formula	space group	system	observed	functional	remark	result
Hf2SiP3	P-4m2	-	-	r2SCAN	-	resistivity times mean free path, ρλ (along c) 78.66 10⁻¹⁶ Ω m²
Hf2ZrSiO8	I-4	-	-	PBEsol	-	volume 10.5 Å³/atom
Zr2NiPb	P21/m	-	-	MACE-MPA-0 (machine-learned potential)	doubtful: it relaxed to a cell whose proportions differ from the given one's by over 8%	shear modulus (Hill average) 30.05 GPa; Young's modulus (Hill average) 82.12 GPa; Poisson's ratio (Hill average) 0.366; longitudinal speed of sound in a polycrystal 3.975 km/s; transverse speed of sound in a polycrystal 1.826 km/s; elastic Debye temperature 223.3 K
Ga3AlN4	R-3m	-	-	PBEsol	without LO-TO splitting	top optical phonon 709 cm-1
ZnTiO3	Cmc21	-	-	rigid-ion Morse (force field)	doubtful: it relaxed to a cell whose proportions differ from the given one's by over 8%	volume 10.3 Å³/atom
CuAlBr4	I-4	-	CuAlBr4 (P-42c): optical gap = 4.39 eV (powder, diffuse reflectance onset)	PBEsol0	-	calculated smallest direct gap 4.894 eV; shear modulus (Hill average) 6.84 GPa; Young's modulus (Hill average) 16.36 GPa; elastic constant C11 14.56 GPa; elastic constant C12 1.59 GPa; elastic constant C13 9.03 GPa
Mo2N	P63/mmc	-	Mo2N (cubic, Fm-3m): density = 9.46 g/cm³ (298 K)	r2SCAN	-	lattice constant a 2.856 Å; lattice constant c 10.21 Å; density 9.485 g/cm³; mean distance to the nearest neighbour 2.164 Å
SrRu2O6	P-31m	(10-10) biaxial strain, ε∥ = +1.6%, ε⊥ = 0	-	r²SCAN+rVV10	-	energy relative to the unstrained cell 4.586 meV/atom; mean in-plane stress, positive in tension 3.368 GPa
Co2AlGe2	P-3m1	+2% biaxial strain in the (0001) plane	-	HSE06	without LO-TO splitting	top optical phonon 331 cm-1
Al2WO6	P-31m	pressure: 2.5 GPa	-	r2SCAN	without LO-TO splitting	top optical phonon 890 cm-1
HfTe	I41md	-	-	r2SCAN	-	lattice constant a 3.789 Å; lattice constant c 13.10 Å; density 10.81 g/cm³; mean distance to the nearest neighbour 2.891 Å
CuAgAl2C2O2Cl8	P1	-1.5% uniaxial strain parallel to [010]	-	r²SCAN+D3(BJ)	-	lowest optical phonon at the zone centre (negative if imaginary) 28.03 cm⁻¹